DFT results

With HSE06, we obtain for InAl4PSb4 (I-4) (P = 1 GPa) a unit-cell parameter a of 9.566 angstrom, a c-axis length of 6.056 angstrom, a D_calc of 4.439 g/cm³ and a mean nearest-neighbour distance of 2.536 angstrom.
With HSE06+D3, we obtain for auric chloride (P2_1/c) ((001) plane strained biaxially by -0.5%) a unit-cell parameter a of 6.677 angstrom, a b of 11.20 angstrom, a c-axis length of 6.697 angstrom, a D_calc of 4.440 g/cm³, a mean nearest-neighbour distance of 2.267 angstrom and a minimum first-shell distance around Au of 2.241 angstrom. As measured, AuCl3 (P21/c) has a = 6.57, b = 11.04, c = 6.44 Å (X-ray cell quoted from Acta Cryst. 11, on the paper's own axes). As measured, unstrained AuCl3 (monoclinic, P21/c) has a density of 4.7 g/cm³ (298 K).
With PBEsol, we obtain for WFe2Ni (P4/mmm) ((001) plane strained biaxially by +0.8%) a unit-cell parameter a of 3.638 angstrom, a c-axis length of 3.480 angstrom, a D_calc of 12.77 g/cm³, a mean nearest-neighbour distance of 2.517 angstrom, a minimum first-shell distance around Fe of 2.517 angstrom and a longest Fe–neighbour distance in the first coordination sphere of 2.572 angstrom.
Calculations on YTaN2 (P6_3/mmc) with r2SCAN yield a unit-cell parameter a of 3.175 angstrom, a c-axis length of 11.07 angstrom, a D_calc of 10.23 g/cm³ and a mean nearest-neighbour distance of 2.272 angstrom.
Calculations on AgSeO3 (C2/m) with r2SCAN+D3(BJ) yield a unit-cell parameter a of 6.422 angstrom, a b of 7.603 angstrom, a c-axis length of 7.103 angstrom, a D_calc of 4.982 g/cm³, a mean nearest-neighbour distance of 1.789 angstrom and an interaxial angle β in the conventional cell of 115.5 °.
Calculations on ordered Ge0.75Si0.25 (C2/m) with r2SCAN yield a unit-cell parameter a of 25.98 angstrom, a b of 3.971 angstrom, a c-axis length of 6.863 angstrom, a D_calc of 4.634 g/cm³, a mean nearest-neighbour distance of 2.409 angstrom and an interaxial angle β in the conventional cell of 95.00 °.
Calculations on Ru3PtAl4 (Pmmm) with r2SCAN yield a unit-cell parameter a of 3.038 angstrom, a b of 4.199 angstrom, a c-axis length of 8.421 angstrom, a D_calc of 9.369 g/cm³ and a mean nearest-neighbour distance of 2.559 angstrom.
With HSE06, we obtain for LiGaCl4 (I-4) (at 1 GPa) a unit-cell parameter a of 5.458 angstrom and a D_calc of 2.387 g/cm³.